Computed values

[PET-OMat-S (machine-learned potential)] Au (space group Fm-3m): B_0 = 131 GPa [expt.: bulk modulus = 173 GPa (fcc)]
[LDA (VWN)] alpha-AlF₃: theoretical E_g = 7.28 eV [expt.: band gap = 11.0 eV (approximate value)]
[DFT (PBEsol)] CoMo₄Ni₂Pt (space group P4/mmm, No. 123): cell volume per atom = 13.3 Å³/atom
[DFT (PBEsol)] Cu3TeS3Cl (space group R3m), +3% biaxial strain in the (0001) plane: strain component in the direction normal to (0001) = -2.096 %
[MACE-MPA-0 (machine-learned potential)] Al₅CuNi₃Ru (space group P4mm, No. 99), [100], [001] shear strain component = +1.2%: ΔE vs. the undeformed cell = 0.580 meV atom⁻¹, tangential stress = 1.230 GPa
[RPBE] Ga₂InN₃ (space group C222, No. 21) (remark: doubtful: it includes the strain energy of another functional's geometry): E_form = -0.21 eV atom⁻¹
[DFT (PBE)] Ni₂O₄Zn spinel: lattice parameter a = 8.281 Å, density = 5.772 g cm⁻³, average distance from each atom to its closest neighbor = 1.968 Å, smallest first-neighbour distance of oxygen = 1.964 Å, longest O bond length in the first coordination shell = 1.988 Å
[GLLB-SC] HfGeSi2O8 (space group Imm2), -1% biaxial strain in the (001) plane: harmonic mean of the directional hole effective masses = 1.651 m_e
[MACE-MPA-0 (machine-learned potential)] ordered Mg₀.₅Zn₀.₅O (space group Cm, No. 8), (010) biaxial strain, ε = +1%: ΔE vs. the undeformed cell = 1.382 meV atom⁻¹, average in-plane stress (tensile positive) = 1.812 GPa
[r2SCAN+D3(BJ)-ATM] MgS (space group P6₃mc, No. 186), (112̄0) biaxial strain, ε = -2.25%: conduction-band effective mass = 0.28 m_e
[r2SCAN meta-GGA] ordered In₀.₅Al₀.₅N (space group Pna2₁, No. 33): density = 5.538 g cm⁻³, average distance from each atom to its closest neighbor = 1.954 Å, lattice parameter a = 5.715 Å, b = 6.647 Å, cell parameter along the c axis = 5.362 Å, minimum distance from In to any other atom = 2.152 Å
[DFT (PBEsol)] MgMnTe₂ (space group Cm, No. 8): lattice parameter a = 7.664 Å, b = 4.495 Å, cell parameter along the c axis = 7.287 Å, density = 4.424 g cm⁻³, average distance from each atom to its closest neighbor = 2.700 Å, cell angle beta (conventional cell) = 90.58 degrees
[PBE+D2] GePH6F, sheet (remark: doubtful): CBM depth below vacuum = 3.05 eV
[DFT (PBE)] ordered GaAs₀.₂Sb₀.₈ (space group I4̄m2, No. 119), (110) biaxial strain, ε = +2%: lattice parameter a = 4.347 Å, cell parameter along the c axis = 31.11 Å, density = 5.149 g cm⁻³, average distance from each atom to its closest neighbor = 2.662 Å, smallest first-neighbour distance of gallium = 2.583 Å, longest Ga bond length in the first coordination shell = 2.697 Å
[HSE06@PBE] Bi₃Ge₂SbTe₈, isolated sheet, in-plane strain: -1.5%, biaxial: VBM depth below vacuum = 5.01 eV
[r2SCAN meta-GGA] AlBN₅Sc₃ (space group Cm, No. 8): theoretical minimum direct band gap = 1.594 eV
[r2SCAN meta-GGA] Ru3Ir (space group Pmm2): cell volume per atom = 13.7 Å³/atom
[DFT (PBEsol)] AlMo₄Se₈ (space group F4̄3m, No. 216): total magnetic moment per atom = 0.06 μB per atom
[DFT (PBEsol)] CoFe₆Mn (space group P4/mmm, No. 123), ordered, space group P4/mmm, 0% unlike pairs: theoretical E_g = 0.00 eV
[PBE+D3(BJ)] MoS₂Te₂W (space group Pm, No. 6), +0.8% [010] uniaxial strain: lattice parameter a = 5.997 Å, b = 3.302 Å, cell parameter along the c axis = 12.99 Å, density = 7.737 g cm⁻³, average distance from each atom to its closest neighbor = 2.520 Å, smallest first-neighbour distance of tungsten = 2.387 Å
[DFT (PBEsol)] α-Si3N4 (space group P31c), -2.4% biaxial strain in the (0001) plane, other dimensions held (remark: without LO-TO splitting): highest-frequency Γ mode without LO–TO splitting = 1069 cm⁻¹ [expt.: unstrained Si3N4 (P31c): highest zone-centre phonon = 1034 cm⁻¹ (powder, Raman spectroscopy at room temperature)]
[r2SCAN meta-GGA] CoNi₂Si₆ (space group Immm, No. 71): cell volume per atom = 12.7 Å³/atom
[r2SCAN meta-GGA] rock-salt SnS (space group Fm-3m): B_0 = 59 GPa [expt.: SnS (alpha): bulk modulus = 36.6 GPa]
[PET-OMat-S (machine-learned potential)] Heusler Co₂SnTi: polycrystalline P-wave velocity = 5.744 km/s, transverse wave speed c_T in a polycrystalline solid = 3.281 km/s, Θ_D (elastic) = 449.6 K